crystal	space group	case	method	B$_0$ [GPa]	experiment
CaF2	Fm-3m	-	GGA-PBE	78	bulk modulus 84.5 GPa (298 K, ultrasonic pulse superposition)
Pb1 Pt1 Te1	No. 198	-	r²SCAN	91	-
Cr1 P1 Ta1	No. 189	-	r²SCAN	216	-
Ir2 K2 Pt1 Te6	No. 148	spin-restricted	r2SCAN+rVV10	40	-
AlTiO3	R32	-	GGA-PBE	217	-
Li1 Nd1 S1 Te1	No. 166	-	r²SCAN	39	-
F7 K6	No. 2	-	r2SCAN+rVV10	21	-
Al2 Lu2 O7 Sr1	No. 139	-	r²SCAN	194	-
MnP-type PdSi	Pnma	-	r²SCAN	163	-
Rh1 Te1 Y1	No. 216	-	r²SCAN	106	-
As1 Hf1 Lu1 Se1	No. 160	-	r²SCAN	98	-
Al3 Au2 Cu1 Mg3	No. 189	-	r²SCAN	73	-
As1 In2 Pt8	No. 123	-	r²SCAN	213	-
Os1 Pt3 Sc2 Zn2	No. 160	-	r²SCAN	175	-
V3WMn8Al2Si2	P4/mmm	-	r²SCAN	125	-
Mg1 Pd4 Rh5 Ti2	No. 25	-	r²SCAN	197	-
Cu3Au-type NiPt$_3$	-	-	r²SCAN	254	-
Co1 O3 Pt2	No. 5	-	r2SCAN+U	212	-
Cd1 S4 Zn3	No. 31	-	r²SCAN	73	-
Ca2 N2 Ni1	No. 139	-	r²SCAN	93	-
SrZnSb2	P4/nmm	-	r2SCAN+rVV10	45	-
Eu1 Ge1 Li2	No. 225	-	r²SCAN	40	-
Cu1 Hf1 Li1 P2	No. 156	-	r²SCAN	104	-
O2 Pb1 Pd2	No. 15	spin-restricted	r²SCAN	85	-
B2 Mo1 Ti1	No. 26	-	r²SCAN	275	-
L12 MnNi$_3$	-	-	r²SCAN	190	-
Cu1 Eu1 P2 Rh1	No. 129	-	r²SCAN	67	-
lithium hexafluoroplatinate(IV) (Li$_2$PtF$_6$)	No. 162	-	r2SCAN+rVV10	29	-
Ba1 Co1 N1	No. 194	-	r2SCAN+rVV10	62	-
Au1 Ca1 Si1	No. 187	spin-restricted	r²SCAN	69	-
Zr2NiIn8	P4/mmm	no spin	r²SCAN	85	-
Ag5 Hf2 Zr2	No. 139	spin-restricted	r²SCAN	109	-